Simulation summary

HSEsol run on AlAg2Pd2(110) surface in I4/mmm, No. 139, 6.1 Å thin film finished: computed bandgap energy = 0.00 eV
HSE06 run on Cu6Co3TiZr2 in Fmmm, No. 69 finished: computed bandgap energy = 0.00 eV
r²SCAN run on Mo2AsS2 in P21/m, No. 11 finished: average volume per atom = 17.3 Å3/atom
r²SCAN run on MnZnAc2O6 in C2/m, No. 12 finished: computed largest energy gap near the Fermi level = 2.041 eV, computed highest occupied to lowest unoccupied eigenvalue gap = 2.041 eV
PBEsol run on LiCl (lithium chloride), (110)-oriented film, approx. thickness 12 Å, Ag instead of the outermost Li finished: E_vac − E_CBM = 4.04 eV
PBEsol run on Al8Mn5 in R3m, No. 160, Fe_Al (next to 9 Al and 3 Mn), substituted fraction x = 1/16 finished: cell parameter a = 12.28 Å, c-axis lattice parameter = 7.696 Å, mean distance between the dopant and its 12 nearest neighbours = 2.516 Å, relative change in mean atomic volume = -1.989 %
HSE06 run on Sn2In3AgS8 in R3m, No. 160, Br_S (next to 1 Ag, 2 In and 1 Sn), substituted fraction x = 1/16 (remark: doubtful: the average over energy may be far from the value at the Fermi level itself, and can even change the other way) finished: near-Fermi-level density of states (DOS, window half-width ≈ 0.4 eV) = 0.052 states/eV per atom
HSE06 run on Ir2EuSi2 in I4/mmm, No. 139 finished: near-Fermi-level density of states (DOS, window half-width ≈ 0.2 eV) = 0.272 states/eV per atom, spin polarization near the Fermi level = 17.82 %, largest local spin magnetic moment μ_spin = 6.877 μB
r2SCAN+SOC run on RhCa3Sr in P-1, No. 2 finished: average volume per atom = 36.0 Å3/atom
PBEsol run on Co3Fe2Mn3 in Pmm2, No. 25 (remark: doubtful) finished: B0 = 273 GPa
PET-MAD-S 1.6 (machine-learned potential) run on Nb2Ta2CN in P3m1, No. 156 finished: Voigt–Reuss–Hill shear modulus = 75.51 GPa, isotropic Young's modulus in the Voigt–Reuss–Hill (VRH) scheme = 204.0 GPa, c11 = 372.4 GPa, c12 = 133.7 GPa, c13 = 164.5 GPa, c33 = 388.5 GPa
r²SCAN run on AlGa2ScO6 in C2/c, No. 15 finished: average distance between Al and its 6 nearest neighbours = 1.936 Å
GFN1-xTB (tight binding) run on Al2InAs3 in Cm, No. 8 finished: average volume per atom = 22.8 Å3/atom
GLLB-SC run on scheelite-type sodium perrhenate(001) surface, 5.8 Å thin film finished: computed min. direct gap = 5.918 eV
PBEsol run on AlGa3Zr3, (100)-oriented film, ca. 10 Å thick, in the ordered crystal's own setting, outermost Al sites occupied by Ge finished: average nearest-neighbour interatomic distance = 2.644 Å, vertical height h between the lowest and highest atoms = 9.044 Å, first-neighbor distance from a substitutional site to the film's host atoms = 2.540 Å
LDA run on Sn2Zr4CN(11-20) surface in P-3m1, No. 164, 5.0 Å thin film finished: near-Fermi-level density of states (DOS, window half-width ≈ 0.2 eV) = 0.711 states/eV per atom
r²SCAN run on ScTiSnN in P-3m1, C substituting for N (next to 6 Ti), 1 in 8 finished: energy of substitution = 1.27 eV
vdW-DF2 run on Pt2TiS2Se4 in P-3m1, No. 164, neutral Pt_Ti, 36-atom cell, μi = μi(pure element) (remark: doubtful: it includes the strain energy of another functional's geometry) finished: formation enthalpy = 3.75 eV
WC run on Al9Ni2TiPt3 in R3, No. 146 (remark: doubtful: it includes the strain energy of another functional's geometry) finished: formation energy referenced to the P3m1 phases of PtNiAl3 and PtTiAl3 = 63.28 meV atom⁻¹
PBEsol run on Ru4Ni3 in C2/m finished: ΔEf = 0.09 eV per atom
HSE06 run on γ-tellurium dioxide in P212121, No. 19, Se_O (next to 1 Te), substituted fraction x = 1/16 finished: computed largest energy gap near the Fermi level = 3.531 eV, computed highest occupied to lowest unoccupied eigenvalue gap = 3.531 eV; vs measured: undoped TeO2 (amorphous): optical gap 3.79 eV (bulk glass)
PBEsol run on Sn4GeTe5 in I4, (100) surface, 19.7 Å film finished: surface energy per unit area = 0.33 J/m²
PBEsol run on InIrHf(10-10) surface in P-62m, No. 189, 8.8 Å thin film finished: computed bandgap energy = 0.00 eV
DSH run on GaSe (gallium selenide) in P-6m2, No. 187, Li_Se (site 1 of 2), substituted fraction x = 1/16 finished: computed largest energy gap near the Fermi level = 0.447 eV, computed highest occupied to lowest unoccupied eigenvalue gap = 0.000 eV; vs measured: undoped GaSe (layered bulk, P-6m2): band gap 2.1 eV (photoluminescence)